Relaxed structures from a DFT study of interstitial B in CdTe (F-43m)

They can include metastable forms and reference structures, such as a clean host or a free molecule. Learned potentials proposed many of the starting structures, and made any amorphous part.

A periodic cell (BCd27Te27, charge -1), relaxed in r2SCAN+rVV10 with forces of up to 0.12 eV/Å left:
55
Lattice="9.7754 0 -9.7754 0 9.7754 -9.7754 9.7754 9.7754 0" pbc="T T T"
Cd 16.297 16.362 -19.482
Te 11.424 11.448 -17.884
Te 14.695 14.681 -17.861
Te 17.977 17.951 -17.883
Cd 13.088 16.327 -16.221
Cd 16.342 13.137 -16.107
Cd 19.416 16.237 -16.131
Te 14.647 11.236 -14.811
Te 14.632 18.153 -14.755
Te 11.399 8.157 -14.674
Te 8.178 11.515 -14.637
Te 11.464 14.679 -14.58
Te 17.715 14.898 -14.43
Cd 9.858 9.882 -13.077
Cd 12.92 12.778 -13.104
Cd 19.4 13.155 -13.05
Cd 13.008 6.579 -12.991
Cd 16.336 9.826 -13.027
Cd 9.839 16.369 -12.94
Cd 5.974 7.191 -12.488
Te 15.354 13.592 -12.02
Te 11.385 4.897 -11.399
Te 14.678 8.184 -11.38
Te 8.261 8.347 -11.358
Te 18.117 11.246 -11.353
Te 4.889 11.433 -11.363
Te 8.154 14.717 -11.353
Te 11.351 11.42 -11.263
B 14.621 15.482 -11.343
Te 11.563 17.864 -11.336
Cd 9.755 6.556 -9.792
Cd 13.117 15.899 -9.824
Cd 13.046 3.327 -9.74
Cd 0.183 9.676 -9.733
Cd 6.535 9.839 -9.677
Cd 13.038 9.765 -9.717
Cd 9.735 13.112 -9.658
Cd 6.655 2.99 -9.594
Te 8.122 4.905 -8.159
Te 4.865 8.067 -8.25
Te 11.393 8.12 -8.094
Te 14.572 11.429 -8.038
Te 8.122 11.474 -8.033
Te 11.335 14.731 -8.03
Cd 3.258 9.655 -6.641
Cd 6.622 0.117 -6.545
Cd 9.816 3.369 -6.504
Cd 6.493 6.594 -6.525
Cd 9.782 9.803 -6.482
Cd 3.202 3.356 -6.421
Te 8.177 8.118 -4.862
Te 4.897 4.947 -4.84
Te 11.322 11.495 -4.838
Cd 3.189 0.098 -3.24
Cd 6.509 3.324 -3.192

A periodic cell (BCd64Te64, atomic moments summing to 0.6 μB), relaxed in r2SCAN+rVV10:
129
Lattice="-13.0339 0 13.0339 0 13.0339 13.0339 -13.0339 13.0339 0" pbc="T T T"
Cd -6.478 6.551 0.083
Cd -6.526 3.292 3.295
Cd -3.072 6.271 3.348
Cd -9.775 6.522 3.257
Cd -0.196 3.371 3.512
Te -8.129 8.159 4.856
Te -11.395 11.415 4.86
Te -4.913 4.87 4.952
Te -14.73 14.572 5.004
Cd -13.029 6.526 6.512
Cd -6.507 6.568 6.505
Cd -9.756 9.798 6.468
Cd -19.55 13.018 6.535
Cd -9.754 16.26 6.521
Cd -12.991 12.998 6.553
Cd -16.355 16.259 6.577
Te -8.079 4.85 8.075
Te -11.39 8.18 8.11
Te -4.873 8.165 8.145
Te -14.696 11.412 8.137
Te -8.129 11.408 8.123
Te -14.657 17.917 8.118
Te -17.958 14.619 8.218
Te -11.388 14.655 8.171
Cd -9.625 6.588 9.616
Cd -3.3 12.901 9.621
Cd -3.246 6.51 9.746
Cd -13.022 9.832 9.727
Cd -13.018 3.248 9.771
Cd -19.548 9.763 9.795
Cd -6.499 9.796 9.768
Cd -16.305 13.002 9.831
Cd -9.738 13.027 9.78
Cd -19.584 16.276 9.825
Cd -13.044 16.303 9.767
Cd -9.751 19.547 9.807
Cd -13.025 22.827 9.81
Te -11.222 4.908 11.214
Te -14.719 8.242 11.324
Te -8.126 8.167 11.395
Te -11.39 11.408 11.401
Te -4.882 11.41 11.409
Te -21.235 14.666 11.448
Te -14.664 14.666 11.405
Te -8.125 14.663 11.419
Te -17.913 17.922 11.39
Te -11.409 17.919 11.408
Te -14.663 21.17 11.398
Te -17.926 11.366 11.453
Cd -12.73 6.825 12.624
Cd -3.469 16.038 12.701
Cd -6.516 6.509 13.013
Cd -9.749 9.8 13.036
Cd -19.575 13.033 13.024
Cd -13.027 13.043 13.018
Cd -16.302 16.295 13.035
Cd -9.774 16.296 13.032
Cd -13.033 19.559 13.04
Cd -16.29 22.797 13.027
Cd -13.015 0.068 13.086
Cd -9.883 3.246 13.086
Cd -16.327 9.743 13.123
Cd -6.476 13.062 13.059
Te -14.117 4.437 13.502
Te -17.933 14.659 14.65
Te -21.186 17.905 14.633
Te -14.655 24.43 14.648
Te -11.39 8.16 14.659
Te -21.157 11.372 14.666
Te -14.66 11.416 14.652
Te -8.119 11.413 14.655
Te -11.403 14.662 14.662
Te -4.854 14.69 14.707
Te -14.666 17.921 14.66
Te -8.145 17.92 14.667
Te -17.925 21.168 14.654
Te -11.401 21.183 14.665
Te -17.783 8.008 14.78
Te -24.54 14.745 14.8
B -14.679 4.838 15.475
Cd -19.488 9.719 16.23
Cd -22.823 13.038 16.221
Cd -13.073 9.768 16.283
Cd -16.298 13.043 16.276
Cd -9.781 13.02 16.28
Cd -19.561 16.293 16.278
Cd -13.039 16.297 16.287
Cd -22.81 19.514 16.265
Cd -16.295 19.552 16.291
Cd -19.561 22.781 16.287
Cd -13.039 22.809 16.294
Cd -16.276 26.023 16.3
Te -14.655 8.142 17.93
Te -17.924 11.395 17.88
Te -11.398 11.372 17.895
Te -21.195 14.65 17.882
Te -8.136 14.63 17.91
Te -14.666 14.661 17.911
Te -17.93 17.918 17.91
Te -11.405 17.922 17.915
Te -21.207 21.166 17.904
Te -14.668 21.18 17.923
Te -17.945 24.42 17.914
Te -24.398 17.95 17.981
Cd -16.309 9.764 19.495
Cd -19.557 13.028 19.491
Cd -13.013 13.032 19.507
Cd -16.3 16.292 19.536
Cd -9.776 16.273 19.516
Cd -19.56 19.558 19.525
Cd -16.315 22.8 19.541
Cd -13.012 6.564 19.571
Cd -22.819 22.793 19.556
Te -14.621 11.335 21.098
Te -17.942 14.649 21.141
Te -11.391 14.643 21.157
Te -21.188 17.931 21.163
Te -14.649 17.906 21.169
Te -24.417 21.188 21.233
Te -17.938 21.172 21.172
Te -21.178 24.409 21.192
Cd -19.58 16.284 22.765
Cd -16.283 19.538 22.772
Cd -22.806 26.053 22.808
Te -14.661 14.486 24.267
Te -17.988 17.96 24.383
Te -21.151 21.16 24.478
Te -24.443 24.464 24.476
Cd -22.807 22.811 26.059

A periodic cell (BCd27Te27, atomic moments summing to 0.5 μB), relaxed in r2SCAN+rVV10 with forces of up to 0.10 eV/Å left:
55
Lattice="9.7754 0 -9.7754 0 9.7754 -9.7754 9.7754 9.7754 0" pbc="T T T"
Cd 18.625 18.442 -18.685
Te 11.239 11.233 -18.365
Te 14.41 14.4 -17.905
Te 17.037 17.138 -17.083
Cd 19.5 16.034 -16.053
Te 11.361 8.165 -14.785
Te 8.16 11.399 -14.767
Te 14.607 11.276 -14.677
Te 11.304 14.579 -14.687
Te 17.832 14.396 -14.461
Te 14.424 17.813 -14.472
Cd 9.77 9.788 -13.092
Cd 13.047 13.037 -13.093
Cd 16.227 16.212 -12.98
Te 11.475 5.003 -11.53
Te 8.135 8.134 -11.487
Te 11.388 11.405 -11.452
Te 5.04 11.508 -11.532
Te 14.732 8.177 -11.418
Te 8.193 14.809 -11.398
Te 11.355 18.297 -11.387
Te 18.318 11.242 -11.29
Te 14.627 14.574 -11.347
Cd 9.818 6.575 -9.856
Cd 6.57 9.831 -9.856
Cd 16.443 12.965 -9.86
Cd 12.994 16.433 -9.91
Cd 16.013 6.281 -9.776
Cd 13.038 9.805 -9.827
Cd 9.793 13.082 -9.828
Te 4.92 8.19 -8.251
Te 8.181 4.927 -8.239
Te 11.442 8.148 -8.187
Te 14.718 11.403 -8.216
Te 8.161 11.451 -8.197
Te 11.355 14.809 -8.232
Cd 9.79 3.196 -6.714
Cd 3.329 3.414 -6.713
Cd 3.18 9.8 -6.715
Cd 6.575 6.601 -6.603
Cd 9.829 9.841 -6.597
Cd 12.945 6.445 -6.513
Cd 6.447 12.956 -6.51
Cd 6.202 0.058 -6.259
Te 11.501 11.512 -5.072
Te 4.947 4.958 -4.992
Te 8.211 8.204 -4.955
Cd 6.668 3.414 -3.365
Cd 3.342 6.649 -3.388
Cd 3.262 0.223 -3.293
Cd 9.87 6.663 -3.257
Cd 0.174 3.19 -3.242
Cd 6.663 9.824 -3.228
B 0.294 0.173 -0.351
Cd 3.184 3.184 -0.233

A periodic cell (BCd27Te27, charge +2, atomic moments summing to 0.6 μB), relaxed in r2SCAN+rVV10 with forces of up to 0.12 eV/Å left:
55
Lattice="9.7754 0 -9.7754 0 9.7754 -9.7754 9.7754 9.7754 0" pbc="T T T"
Te 14.766 14.742 -18.056
Te 11.5 11.46 -17.984
Te 18.008 17.966 -17.967
Cd 13.047 9.886 -16.277
Cd 9.929 13.002 -16.251
Cd 16.371 13.263 -16.334
Cd 13.254 16.283 -16.284
Te 18.097 14.743 -14.733
Te 14.764 18.018 -14.725
Te 11.472 8.229 -14.609
Te 8.243 11.413 -14.62
Te 14.624 11.781 -14.577
Te 11.819 14.51 -14.505
B 13.492 13.386 -13.445
Cd 16.337 16.289 -13.216
Cd 9.531 9.513 -13.023
Cd 16.325 9.894 -13.001
Cd 6.563 13.042 -13.028
Cd 9.908 16.275 -12.962
Cd 12.252 12.062 -12.199
Te 14.561 14.511 -11.78
Te 18.028 11.466 -11.455
Te 11.506 17.979 -11.454
Te 11.455 4.936 -11.411
Te 14.653 8.239 -11.429
Te 4.97 11.396 -11.401
Te 8.237 14.622 -11.407
Te 7.984 7.922 -11.29
Te 10.693 10.657 -10.648
Cd 16.302 13.003 -9.877
Cd 13.018 16.27 -9.863
Cd 9.77 6.414 -9.717
Cd 6.452 9.717 -9.717
Cd 13.07 9.516 -9.475
Cd 9.537 13.045 -9.485
Te 14.668 11.415 -8.192
Te 11.459 14.618 -8.192
Te 8.139 4.773 -8.09
Te 4.829 8.074 -8.089
Te 11.336 7.927 -7.932
Te 7.985 11.279 -7.939
Cd 6.644 0.114 -6.594
Cd 0.178 6.641 -6.6
Cd 3.313 3.277 -6.504
Cd 6.553 6.502 -6.498
Cd 9.764 9.721 -6.401
Te 4.926 4.87 -4.863
Te 11.448 11.397 -4.93
Te 8.136 8.079 -4.78
Cd 3.351 0.082 -3.307
Cd 0.122 3.317 -3.306
Cd 3.318 6.534 -3.265
Cd 3.347 3.313 -0.078
Cd 6.635 6.642 -0.129
Cd 0.075 0.048 -0.033

A periodic cell (BCd27Te27, charge +3), relaxed in HSE06:
55
Lattice="9.7754 0 -9.7754 0 9.7754 -9.7754 9.7754 9.7754 0" pbc="T T T"
Te 14.716 14.59 -18.012
Te 11.454 11.408 -17.909
Te 17.895 17.868 -17.898
Cd 16.262 13.035 -16.267
Te 11.417 8.099 -14.675
Te 14.69 11.312 -14.7
Te 18.011 14.583 -14.725
Te 8.189 11.427 -14.577
Te 11.748 14.881 -14.42
Te 14.444 17.545 -14.446
B 13.495 15.824 -13.498
Cd 6.916 6.516 -13.038
Cd 9.832 9.695 -13.046
Cd 12.996 12.637 -13.001
Te 14.418 14.871 -11.76
Te 17.903 11.411 -11.461
Te 11.429 4.849 -11.434
Te 14.671 8.101 -11.426
Te 4.92 11.366 -11.439
Te 8.183 14.643 -11.426
Te 8.187 8.2 -11.326
Te 11.32 11.322 -11.319
Te 11.301 18.03 -11.298
Cd 9.86 6.504 -9.854
Cd 13.06 9.705 -9.83
Cd 9.672 0.092 -9.68
Cd 3.149 6.638 -9.731
Cd 6.496 9.823 -9.723
Cd 9.733 13.052 -9.729
Cd 6.781 3.062 -9.543
Te 4.896 8.125 -8.168
Te 11.33 8.209 -8.194
Te 14.596 11.42 -8.181
Te 11.434 14.638 -8.185
Te 8.161 4.999 -8.137
Te 8.121 11.421 -8.118
Cd 13.039 6.529 -6.913
Cd 6.802 0.319 -6.782
Cd 9.574 3.069 -6.747
Cd 3.249 3.311 -6.482
Cd 0.063 6.496 -6.545
Cd 6.463 6.564 -6.459
Cd 3.253 9.709 -6.522
Cd 9.731 9.824 -6.49
Te 4.892 4.882 -4.89
Te 8.167 8.129 -4.894
Te 11.449 11.362 -4.918
Cd 0.077 3.224 -3.284
Cd 3.264 6.499 -3.267
Cd 6.517 9.715 -3.259
Cd 6.483 3.317 -3.236
Cd 3.157 0.044 -3.146
Cd 9.727 6.643 -3.142
Cd 3.279 3.228 -0.073
Cd 6.538 6.502 -0.063

A periodic cell (BCd27Te27, charge +2, net moment 1 μB), relaxed in HSE06 with forces of up to 0.15 eV/Å left:
55
Lattice="9.7754 0 -9.7754 0 9.7754 -9.7754 9.7754 9.7754 0" pbc="T T T"
Cd 18.716 18.589 -18.777
Te 11.245 11.242 -18.345
Te 14.458 14.454 -17.856
Te 17.179 17.186 -17.228
Te 11.358 8.148 -14.753
Te 14.609 11.297 -14.66
Te 8.14 11.363 -14.749
Te 11.302 14.601 -14.658
Te 17.808 14.456 -14.512
Te 14.469 17.802 -14.514
Cd 9.77 9.783 -13.075
Cd 13.015 13.017 -13.065
Cd 16.239 16.239 -12.965
Te 11.461 4.979 -11.507
Te 8.142 8.138 -11.483
Te 5.01 11.479 -11.506
Te 14.704 8.152 -11.411
Te 11.38 11.389 -11.439
Te 14.608 14.595 -11.354
Te 8.16 14.748 -11.4
Te 11.313 18.301 -11.355
Te 18.297 11.252 -11.304
Cd 9.825 6.593 -9.866
Cd 6.592 9.828 -9.862
Cd 3.254 6.62 -9.775
Cd 13.023 9.791 -9.827
Cd 9.781 13.051 -9.831
Cd 6.6 3.244 -9.747
Te 8.197 4.944 -8.24
Te 11.439 8.143 -8.193
Te 4.946 8.204 -8.238
Te 8.154 11.445 -8.199
Te 14.704 11.364 -8.2
Te 11.353 14.743 -8.213
Cd 3.339 3.378 -6.686
Cd 3.221 9.731 -6.657
Cd 9.698 3.24 -6.639
Cd 6.55 6.564 -6.591
Cd 9.823 9.831 -6.632
Cd 12.921 6.468 -6.509
Cd 6.466 12.932 -6.513
Cd 16.01 9.788 -6.285
Cd 9.77 16.032 -6.276
Te 11.471 11.482 -5.059
Te 4.934 4.936 -4.98
Te 8.195 8.203 -4.994
Cd 6.635 3.377 -3.374
Cd 3.336 6.622 -3.382
Cd 3.302 0.224 -3.342
Cd 0.179 3.262 -3.312
Cd 9.737 6.627 -3.29
Cd 6.612 9.734 -3.271
B 0.411 0.362 -0.47
Cd 3.256 3.256 -0.219
Cd 6.223 6.259 -0.04

A periodic cell (BCd27Te27, charge +1), relaxed in HSE06 with forces of up to 0.13 eV/Å left:
55
Lattice="9.7754 0 -9.7754 0 9.7754 -9.7754 9.7754 9.7754 0" pbc="T T T"
Cd 18.601 18.436 -18.662
Te 11.252 11.231 -18.384
Te 14.437 14.429 -17.897
Te 17.024 17.112 -17.073
Cd 19.497 16.045 -16.052
Te 11.359 8.153 -14.773
Te 8.154 11.389 -14.762
Te 14.612 11.277 -14.67
Te 11.298 14.595 -14.674
Te 17.822 14.422 -14.492
Te 14.453 17.808 -14.502
Cd 9.771 9.786 -13.088
Cd 13.036 13.027 -13.086
Cd 16.238 16.224 -12.979
Te 11.477 4.997 -11.531
Te 8.141 8.139 -11.487
Te 5.042 11.511 -11.532
Te 14.721 8.164 -11.415
Te 11.383 11.4 -11.447
Te 8.181 14.792 -11.395
Te 11.347 18.329 -11.386
Te 18.331 11.239 -11.308
Te 14.617 14.587 -11.341
Cd 9.832 6.587 -9.871
Cd 6.584 9.841 -9.866
Cd 6.665 3.194 -9.8
Cd 16.014 6.287 -9.779
Cd 3.222 6.67 -9.838
Cd 13.031 9.797 -9.831
Cd 9.785 13.068 -9.83
Te 8.206 4.931 -8.247
Te 11.443 8.148 -8.192
Te 4.938 8.208 -8.247
Te 14.711 11.386 -8.211
Te 8.161 11.451 -8.197
Te 11.346 14.789 -8.224
Cd 9.761 3.193 -6.704
Cd 3.34 3.415 -6.712
Cd 3.18 9.775 -6.705
Cd 6.572 6.585 -6.605
Cd 9.839 9.847 -6.612
Cd 12.945 6.452 -6.521
Cd 6.449 12.952 -6.518
Cd 15.994 9.818 -6.269
Te 11.502 11.518 -5.081
Te 4.951 4.957 -4.993
Te 8.21 8.21 -4.981
Cd 6.664 3.411 -3.374
Cd 3.343 6.638 -3.389
Cd 3.285 0.237 -3.32
Cd 0.176 3.213 -3.269
Cd 9.807 6.672 -3.262
Cd 6.657 9.783 -3.235
B 0.273 0.157 -0.329
Cd 3.21 3.207 -0.234

A periodic cell (BCd27Te27, net moment 1 μB), relaxed in HSE06 with forces of up to 0.12 eV/Å left:
55
Lattice="9.7754 0 -9.7754 0 9.7754 -9.7754 9.7754 9.7754 0" pbc="T T T"
Te 11.401 11.315 -17.933
Te 14.695 14.619 -17.883
Te 17.943 17.8 -17.947
Cd 13.226 16.268 -16.093
Te 11.404 8.057 -14.669
Te 14.652 11.334 -14.672
Te 8.304 11.468 -14.678
Te 17.92 14.534 -14.718
B 14.659 17.174 -14.656
Te 11.442 14.614 -14.63
Te 5.317 9.38 -14.256
Cd 16.065 16.056 -13.247
Cd 9.739 16.207 -13.06
Cd 9.695 9.628 -13.037
Cd 6.522 12.947 -13.029
Cd 12.969 12.902 -13.009
Cd 19.501 12.999 -13.008
Te 8.016 7.95 -11.532
Te 11.365 4.835 -11.395
Te 14.65 8.056 -11.433
Te 11.351 11.239 -11.405
Te 17.923 11.292 -11.407
Te 14.601 14.526 -11.397
Te 8.154 14.57 -11.396
Te 11.395 17.793 -11.396
Te 4.877 11.461 -11.252
Cd 6.514 9.627 -9.851
Cd 9.744 6.555 -9.807
Cd 12.991 9.633 -9.771
Cd 9.768 12.918 -9.778
Cd 16.324 12.996 -9.826
Cd 6.49 16.21 -9.811
Cd 9.789 19.45 -9.783
Cd 12.984 3.318 -9.67
Cd 13.048 16.192 -9.741
Te 14.629 11.374 -8.253
Te 8.156 4.835 -8.185
Te 8.14 11.24 -8.193
Te 11.391 14.548 -8.154
Te 11.47 7.977 -8.078
Te 4.88 8.056 -8.143
Cd 6.853 0.297 -6.846
Cd 9.889 3.318 -6.576
Cd 9.779 9.635 -6.558
Cd 6.537 12.906 -6.576
Cd 6.507 6.417 -6.527
Cd 3.261 9.708 -6.513
Cd 13.04 12.946 -6.511
Cd 9.801 16.196 -6.5
Te 4.885 4.776 -4.888
Te 8.118 8.056 -4.899
Te 11.3 11.374 -4.922
Cd 3.245 6.418 -3.268
Cd 6.497 9.711 -3.278
Cd 2.951 0.281 -2.947

A periodic cell (BCd27Te27, charge -1), relaxed in HSE06:
55
Lattice="9.7754 0 -9.7754 0 9.7754 -9.7754 9.7754 9.7754 0" pbc="T T T"
Cd 10.024 10.168 -19.293
Te 14.88 14.826 -17.956
Te 18.053 18.043 -17.897
B 11.498 10.852 -17.814
Te 12.007 12.874 -17.332
Cd 16.18 12.952 -16.29
Cd 13.062 16.211 -16.26
Cd 19.495 16.282 -16.252
Cd 16.3 19.522 -16.293
Te 14.519 11.254 -14.801
Te 17.856 14.591 -14.69
Te 11.385 8.046 -14.592
Te 8.175 11.366 -14.641
Te 14.677 17.896 -14.645
Te 11.365 14.823 -14.448
Cd 16.235 9.881 -13.089
Cd 13.031 12.956 -13.141
Cd 9.818 9.738 -12.992
Cd 6.571 13.001 -12.993
Cd 16.303 16.258 -13.016
Cd 13.034 19.526 -13.022
Cd 9.781 16.475 -12.841
Te 11.36 4.91 -11.525
Te 14.627 14.595 -11.463
Te 8.157 8.104 -11.387
Te 14.707 8.161 -11.403
Te 17.942 11.343 -11.379
Te 4.919 11.373 -11.383
Te 11.421 11.385 -11.379
Te 8.177 14.664 -11.376
Te 11.427 18.05 -11.27
Cd 9.802 6.46 -9.752
Cd 13.036 9.735 -9.756
Cd 16.261 12.985 -9.836
Cd 13.069 16.291 -9.823
Cd 6.711 16.472 -9.772
Cd 6.551 9.743 -9.727
Cd 9.809 13.045 -9.739
Te 8.029 4.912 -8.192
Te 4.947 8.058 -8.155
Te 11.425 8.071 -8.123
Te 8.169 11.386 -8.126
Te 14.656 11.379 -8.131
Te 11.42 14.687 -8.127
Cd 2.98 9.562 -6.776
Cd 3.262 3.275 -6.512
Cd 6.523 6.533 -6.455
Cd 9.793 9.735 -6.512
Cd 9.545 3.566 -6.302
Te 4.929 4.835 -4.853
Te 11.418 11.378 -4.894
Te 8.146 8.162 -4.841
Cd 3.328 6.527 -3.253
Cd 9.713 12.979 -3.287
Cd 3.489 3.578 -0.24

A periodic cell (BCd27Te27, charge +3), relaxed in DD-RSH-CAM:
55
Lattice="9.7754 0 -9.7754 0 9.7754 -9.7754 9.7754 9.7754 0" pbc="T T T"
Te 14.718 14.589 -18.013
Te 11.454 11.412 -17.905
Te 17.89 17.866 -17.893
Cd 16.261 13.035 -16.267
Te 11.417 8.099 -14.675
Te 14.691 11.312 -14.701
Te 18.012 14.582 -14.726
Te 8.19 11.429 -14.574
Te 11.75 14.877 -14.425
Te 14.449 17.544 -14.45
B 13.497 15.822 -13.5
Cd 6.919 6.516 -13.036
Cd 9.832 9.695 -13.045
Cd 12.994 12.634 -13
Te 14.423 14.867 -11.762
Te 17.898 11.416 -11.462
Te 11.429 4.848 -11.434
Te 14.671 8.101 -11.426
Te 4.922 11.364 -11.442
Te 8.186 14.642 -11.428
Te 8.186 8.205 -11.321
Te 11.316 11.322 -11.314
Te 11.303 18.029 -11.3
Cd 9.859 6.504 -9.854
Cd 13.059 9.704 -9.829
Cd 9.671 0.091 -9.679
Cd 3.153 6.634 -9.733
Cd 6.495 9.824 -9.721
Cd 9.732 13.052 -9.728
Cd 6.761 3.084 -9.561
Te 4.897 8.123 -8.17
Te 11.325 8.214 -8.193
Te 14.594 11.422 -8.182
Te 11.437 14.637 -8.187
Te 8.161 5.001 -8.136
Te 8.12 11.423 -8.117
Cd 13.037 6.529 -6.916
Cd 6.781 0.303 -6.761
Cd 9.592 3.09 -6.726
Cd 3.249 3.311 -6.482
Cd 0.065 6.494 -6.547
Cd 6.463 6.564 -6.459
Cd 3.254 9.707 -6.523
Cd 9.729 9.825 -6.489
Te 4.893 4.882 -4.891
Te 8.169 8.127 -4.896
Te 11.452 11.36 -4.92
Cd 0.078 3.221 -3.286
Cd 3.264 6.498 -3.267
Cd 6.518 9.713 -3.26
Cd 3.161 0.041 -3.151
Cd 6.482 3.317 -3.236
Cd 9.729 6.639 -3.145
Cd 3.28 3.225 -0.075
Cd 6.54 6.5 -0.064

A periodic cell (BCd27Te27, charge +2, net moment 1 μB), relaxed in DD-RSH-CAM with forces of up to 0.23 eV/Å left:
55
Lattice="9.7754 0 -9.7754 0 9.7754 -9.7754 9.7754 9.7754 0" pbc="T T T"
Cd 18.713 18.585 -18.775
Te 11.24 11.238 -18.344
Te 14.452 14.448 -17.851
Te 17.17 17.177 -17.219
Te 11.358 8.152 -14.759
Te 8.144 11.363 -14.754
Te 14.608 11.293 -14.658
Te 11.298 14.599 -14.657
Te 17.803 14.45 -14.506
Te 14.463 17.797 -14.509
Cd 9.771 9.783 -13.075
Cd 13.017 13.017 -13.067
Cd 16.238 16.237 -12.964
Te 11.463 4.984 -11.509
Te 8.142 8.138 -11.484
Te 5.016 11.482 -11.506
Te 14.71 8.157 -11.41
Te 11.381 11.39 -11.441
Te 14.607 14.593 -11.35
Te 8.165 14.756 -11.398
Te 11.311 18.303 -11.352
Te 18.296 11.248 -11.299
Cd 9.824 6.593 -9.865
Cd 6.593 9.827 -9.861
Cd 6.604 3.243 -9.754
Cd 3.254 6.624 -9.782
Cd 13.023 9.792 -9.828
Cd 9.782 13.052 -9.832
Te 8.197 4.944 -8.241
Te 11.441 8.143 -8.192
Te 4.945 8.205 -8.238
Te 8.154 11.447 -8.198
Te 14.71 11.364 -8.205
Te 11.352 14.751 -8.217
Cd 3.34 3.38 -6.692
Cd 3.22 9.736 -6.66
Cd 9.705 3.238 -6.644
Cd 6.55 6.564 -6.591
Cd 9.822 9.83 -6.633
Cd 12.919 6.466 -6.508
Cd 6.465 12.929 -6.512
Cd 16.006 9.786 -6.282
Cd 9.767 16.027 -6.271
Te 11.472 11.484 -5.065
Te 4.933 4.935 -4.979
Te 8.195 8.204 -4.992
Cd 6.641 3.378 -3.375
Cd 3.337 6.627 -3.383
Cd 3.302 0.227 -3.342
Cd 0.18 3.259 -3.309
Cd 9.743 6.631 -3.29
Cd 6.615 9.74 -3.271
B 0.413 0.364 -0.472
Cd 3.253 3.253 -0.22
Cd 6.218 6.253 -0.037

A periodic cell (BCd27Te27, charge +1), relaxed in DD-RSH-CAM with forces of up to 0.17 eV/Å left:
55
Lattice="9.7754 0 -9.7754 0 9.7754 -9.7754 9.7754 9.7754 0" pbc="T T T"
Cd 18.594 18.425 -18.654
Te 11.248 11.228 -18.389
Te 14.431 14.423 -17.893
Te 17.008 17.098 -17.057
Cd 19.494 16.041 -16.047
Te 11.359 8.157 -14.779
Te 8.158 11.39 -14.767
Te 14.611 11.272 -14.668
Te 11.294 14.594 -14.673
Te 17.816 14.416 -14.486
Te 14.448 17.803 -14.497
Cd 9.771 9.786 -13.089
Cd 13.037 13.028 -13.088
Cd 16.236 16.222 -12.978
Te 11.478 5.004 -11.533
Te 8.141 8.139 -11.489
Te 5.05 11.514 -11.533
Te 14.727 8.168 -11.415
Te 11.385 11.402 -11.449
Te 8.185 14.801 -11.393
Te 11.346 18.337 -11.386
Te 18.337 11.236 -11.303
Te 14.616 14.585 -11.335
Cd 9.831 6.587 -9.87
Cd 6.585 9.839 -9.865
Cd 6.671 3.191 -9.808
Cd 16.008 6.282 -9.776
Cd 3.221 6.675 -9.847
Cd 13.032 9.797 -9.832
Cd 9.785 13.069 -9.831
Te 8.206 4.93 -8.247
Te 11.445 8.148 -8.191
Te 4.936 8.208 -8.246
Te 14.717 11.386 -8.215
Te 8.161 11.453 -8.196
Te 11.344 14.798 -8.228
Cd 9.768 3.19 -6.71
Cd 3.341 3.418 -6.719
Cd 3.178 9.781 -6.71
Cd 6.573 6.585 -6.606
Cd 9.838 9.845 -6.612
Cd 12.944 6.45 -6.52
Cd 6.447 12.949 -6.517
Cd 15.99 9.817 -6.265
Te 11.503 11.521 -5.088
Te 4.951 4.956 -4.992
Te 8.21 8.21 -4.978
Cd 6.671 3.414 -3.375
Cd 3.345 6.643 -3.391
Cd 3.288 0.241 -3.322
Cd 0.178 3.212 -3.268
Cd 9.815 6.677 -3.261
Cd 6.662 9.79 -3.233
B 0.268 0.15 -0.324
Cd 3.208 3.206 -0.237

A periodic cell (BCd27Te27, net moment 1 μB), relaxed in DD-RSH-CAM with forces of up to 0.14 eV/Å left:
55
Lattice="9.7754 0 -9.7754 0 9.7754 -9.7754 9.7754 9.7754 0" pbc="T T T"
Te 11.4 11.311 -17.934
Te 14.698 14.623 -17.88
Te 17.941 17.795 -17.945
Cd 13.222 16.27 -16.097
Te 11.405 8.06 -14.668
Te 14.652 11.337 -14.671
Te 8.31 11.472 -14.678
Te 17.92 14.535 -14.72
B 14.66 17.182 -14.656
Te 11.444 14.618 -14.627
Te 5.324 9.388 -14.249
Cd 16.069 16.056 -13.243
Cd 9.737 16.206 -13.06
Cd 9.692 9.626 -13.037
Cd 6.522 12.942 -13.03
Cd 12.968 12.9 -13.007
Cd 19.5 12.998 -13.007
Te 8.013 7.946 -11.536
Te 11.364 4.837 -11.395
Te 14.65 8.058 -11.434
Te 11.349 11.236 -11.406
Te 17.925 11.29 -11.406
Te 14.6 14.527 -11.396
Te 8.153 14.568 -11.397
Te 11.398 17.788 -11.399
Te 4.877 11.464 -11.247
Cd 6.514 9.625 -9.854
Cd 9.743 6.557 -9.808
Cd 12.99 9.632 -9.772
Cd 9.768 12.917 -9.778
Cd 16.325 12.996 -9.827
Cd 6.49 16.21 -9.813
Cd 9.789 19.444 -9.784
Cd 12.982 3.321 -9.667
Cd 13.049 16.192 -9.739
Te 14.626 11.374 -8.256
Te 8.156 4.837 -8.187
Te 8.139 11.238 -8.195
Te 11.391 14.547 -8.154
Te 11.47 7.976 -8.078
Te 4.882 8.058 -8.142
Cd 6.853 0.297 -6.846
Cd 9.893 3.321 -6.578
Cd 9.778 9.634 -6.559
Cd 6.538 12.904 -6.578
Cd 6.507 6.417 -6.527
Cd 3.262 9.707 -6.512
Cd 13.041 12.943 -6.511
Cd 9.802 16.196 -6.499
Te 4.886 4.776 -4.887
Te 8.117 8.057 -4.899
Te 11.297 11.375 -4.925
Cd 3.245 6.417 -3.268
Cd 6.497 9.711 -3.278
Cd 2.953 0.282 -2.947
